Within r²SCAN, trigonal CaMg$_{2}$Sb$_{2}$ in No. 164 (+0.5% uniaxial deformation along [11-20]) (remark: without LO-TO splitting) is found to have a maximum zone-center phonon frequency (no LO-TO splitting) of 252 cm-1.
rhombohedral Bi$_{2}$S$_{2}$Se in No. 166 (+0.8% uniaxial deformation along [1-100]) was studied in LDA, where its theoretical smallest direct gap equals 0.616 eV.
Within r2SCAN+D3(BJ), trigonal ZrTiVS$_{6}$ in No. 156 (lattice parameters set to ZrTiSnS$_{6}$ values) is found to have a theoretical E$_{g}$ of 0.0 eV.
trigonal GaAl$_{5}$N$_{3}$P$_{3}$ in No. 156 was studied in PET-OMat-S (machine-learned potential), where its K$_{0}$ equals 111 GPa.
Within r²SCAN, IrIn6 in P4/mmm (+1.5% biaxial strain in the (110) plane) is found to have a strain energy per atom of 0.996 meV atom⁻¹ and an average in-plane stress (tensile positive) of 0.783 GPa.
orthorhombic Cs$_{4}$Na$_{2}$Li$_{2}$TeSe$_{3}$ in No. 42 was studied in optB88-vdW, where its conduction-band effective mass equals 0.24 mₑ.
Within WC, Ni2In-type calcium dihydride in No. 194 (relaxed from Cmcm) is found to have a theoretical E$_{g}$ of 0.5 eV.
Within r2SCAN0, ZrSe2 in R-3m is found to have a theoretical smallest direct gap of 2.780 eV. When ZrSe2 (P-3m1) is measured, the smallest direct gap is 1.61 eV.
tetragonal TiNbZn$_{2}$ in No. 123 (+1% uniaxial deformation along [100]) was studied in r²SCAN, where its mean density of states in a window of roughly ±0.2 eV centred on E$_{F}$ equals 0.616 states/eV per atom, its Fermi-surface average of v$_{F}$ equals 4.165 10⁵ m/s, its strain energy per atom equals 0.626 meV atom⁻¹ and its uniaxial stress (tension positive) equals 1.318 GPa.
Zr8ZnCdGa2 in P422 was studied in PBEsol, where its polycrystalline P-wave velocity equals 4.750 km s⁻¹, its transverse elastic wave velocity in the polycrystal equals 2.346 km s⁻¹ and its θ$_{D}$^el equals 288.4 K.
Within PBEsol, monoclinic AuAsTe$_{4}$ in No. 12 (-0.75% uniaxial deformation along [100]) is found to have a lowest optical-branch frequency at the BZ center (negative for an imaginary mode) of 47.29 cm-1.
Within PBEsol, rhombohedral Mg$_{2}$CdZnO$_{4}$ in No. 160 (remark: without LO-TO splitting) is found to have a maximum zone-center phonon frequency (no LO-TO splitting) of 587 cm-1.
tetragonal Zr$_{2}$Ga in No. 140 was studied in MACE-MPA-0 (machine-learned potential), where its volume per atom equals 20 Å3/atom. In the lab, it shows a volume of 20.39 Å³/atom (diffraction).
tetragonal Ti$_{2}$Cu$_{2}$Si$_{2}$AsP in No. 99 was studied in HSE06, where its lowest optical-branch frequency at the BZ center (negative for an imaginary mode) equals 106.6 cm-1.
rhombohedral KBiSTe in No. 160 was studied in LMBJ, where its theoretical smallest direct gap equals 2.073 eV.
tetragonal OsGa$_{3}$ in No. 136 (3 GPa) was studied in HSE06, where its theoretical E$_{g}$ equals 1.1 eV.
Within PBEsol, rhombohedral Cd$_{3}$Zn$_{2}$S$_{4}$Se in No. 160 (-0.5% uniaxial deformation along [11-20]) is found to have a theoretical smallest direct gap of 0.666 eV.
Within PBEsol, L21 FeCo$_{2}$Ge (+1.6% strain along [111], no Poisson relaxation) is found to have a magnetization M of 1.4 Bohr magnetons per atom. In experiments on unstrained FeCo2Ge (Fm-3m), the saturation moment per atom is 1.498 μB (polycrystal, saturation magnetization).
Within HSE06, CuZn3Te4 in P-43m (+1% biaxial strain in the (110) plane) is found to have a strain energy per atom of 1.275 meV atom⁻¹ and an average in-plane stress (tensile positive) of 0.643 GPa.
tetragonal Ca$_{2}$SiTe$_{4}$ in No. 121 was studied in PBEsol, where its ΔH$_{f}$ equals -0.7 eV/atom.
Within HSE06, Ta2TiSiC4 in P3m1 is found to have a theoretical E$_{g}$ of 0.0 eV.
tetragonal Zn$_{8}$Al in No. 139 was studied in PBEsol+D3(BJ), where its mean density of states in a window of roughly ±0.2 eV centred on E$_{F}$ equals 0.287 states/eV per atom.
Within vdW-DF, monoclinic Hg$_{2}$Zn$_{2}$Se$_{3}$Te in No. 5 is found to have a volume per atom of 30 Å3/atom.
Within PBEsol, cubic Cu$_{2}$P in No. 225 is found to have an elastic modulus C$_{44}$ of 61.43 GPa, an isotropic Poisson ratio (VRH) of 0.336, a polycrystalline P-wave velocity of 5.602 km s⁻¹, a transverse elastic wave velocity in the polycrystal of 2.783 km s⁻¹ and a θ$_{D}$^el of 393.1 K.